Crystal; Space group; Case; Functional; Remark; Result; observed
Sn2GeSiO8; Imm2; Pb substituting for Sn (site 2 of 2), 1 in 8; HISS; -; "theoretical largest gap near EF 4.928 eV; theoretical HOMO-LUMO energy gap ΔEHL 4.928 eV"; -
C2GeHf4Zn; P-6m2, #187; Sc replacing Hf (Sc_Hf) (site 2 of 2), 1 in 16; r2SCAN meta-GGA; -; energy of substitution 0.22 eV; -
Cu2GaNi3; Cmmm, #65; -; MACE-MPA-0 (machine-learned potential); -; bulk modulus 160 GPa; -
Ag4Al3; R3, #146; neutral Ag vacancy (V_Ag) (site 1 of 2), 28-atom cell; HSE06 hybrid DFT; -; density of states N(E) averaged over approximately EF ± 0.4 eV 0.264 states/eV per atom; -
AsB4P2Sb; P-4m2, #115; Te replacing As (Te_As), 1 in 8; TM; -; "theoretical largest gap near EF 0.612 eV; theoretical HOMO-LUMO energy gap ΔEHL 0.000 eV"; -
Ga3Mg2Ru; R-3m, #166; neutral Ga-on-Ru antisite (Ga_Ru), 24-atom cell; TPSS; -; density of states N(E) averaged over approximately EF ± 0.4 eV 0.342 states/eV per atom; -
Mg8N4HF3; R-3m; -; optB88-vdW; -; CBM effective mass 0.58 m_e; -
A15 iron; -; (001) slab, 11.6 Å film; DFT (PBEsol); -; magnetization M 2.23 μ_B/atom; -
Mo2Ta3W3; Immm, #71; (010) slab, 11.3 Å film; DFT (PBEsol); -; work function Φ 4.79 eV; -
Sn5GeSi6N16; P1; -; DFT (PBEsol); -; "VRH shear modulus G 73.70 GPa; E_Hill 189.7 GPa; Γ-point frequency of the computational cell's topmost phonon branch 979.3 cm⁻¹; ΔH_mix relative to Ge3Si3N8 (Cc) and Sn3Si3N8 (Cc) -9.781 meV/atom; Hill-averaged Poisson ratio 0.287; longitudinal acoustic velocity (polycrystalline average) 7.150 km/s"; -
AgLaO; P4/nmm, #129; (100) slab, 6.0 Å film; DFT-LDA; -; EA 2.46 eV; -
Mg3Ni4Sc; P4/mmm, #123; (110) slab, 4.4 Å film; DFT (PBEsol); -; work function Φ 3.45 eV; -
C5Mo2Si2Ti; P3m1, #156; Ga replacing Si (Ga_Si) (site 1 of 2), 1 in 8; DFT-LDA; doubtful: it includes the strain energy of another functional's geometry; energy of substitution 1.48 eV; -
BrClCs2O6U2; Pm, #6; -; r2SCAN meta-GGA; -; "mean high-frequency relative permittivity 3.369; n∞ (orientational average) 1.836"; -
Ir3Ti; P63/mmc, #194; (10-10) slab, 9.5 Å film; SG4; doubtful; density of states N(E) averaged over approximately EF ± 0.2 eV 0.939 states/eV per atom; -
ZrNb3N4; P-6m2; (11-20) surface, 7.5 Å film; r2SCAN meta-GGA; -; specific surface energy 2.67 J m-2; -
CuNiZr2; P21/m, #11; (010) slab, 6.2 Å film; r2SCAN meta-GGA; -; specific surface energy 1.98 J m-2; -
Mo2S8TaW; Pm, #6; neutral W-on-Mo antisite (W_Mo) (site 2 of 2), 24-atom cell; r²SCAN+D3(BJ); -; density of states N(E) averaged over approximately EF ± 0.4 eV 0.219 states/eV per atom; -
Ba2ZnAl2; Immm; (010) surface, 6.8 Å film; HISS+SOC; -; theoretical energy gap 0.00 eV; -
LaSc2Ga2; I4/mmm; Zr substituting for Sc, 1 in 10; r2SCAN meta-GGA; -; energy of substitution 0.36 eV; -
CePd2Al3; P6/mmm; -; DFT-LDA; -; "density of states N(E) averaged over approximately EF ± 0.4 eV 1.695 states/eV per atom; spin polarisation in the vicinity of the Fermi level 27.52 %; largest local magnetic moment (spin contribution) 0.321 μB"; ordered moment 0.47 μB (for Ce, at a low temperature, by neutron diffraction, on an annealed polycrystal)
AgO8ScTe2; Cmmm, #65; (010) slab, 3.6 Å film; mBEEF; -; ionization energy 5.84 eV; -
Zr2NbAu; P4/mmm; -; HSE06 hybrid DFT; doubtful: it includes the strain energy of another functional's geometry; E_form -0.26 eV per atom; -
CSiZr2; Pmn21, #31; (100) slab, 4.8 Å film; DFT (PBEsol); -; "average nearest-neighbor distance 2.212 Å; slab thickness between the outermost nuclei 3.245 Å; shortest interatomic distance 1.895 Å"; -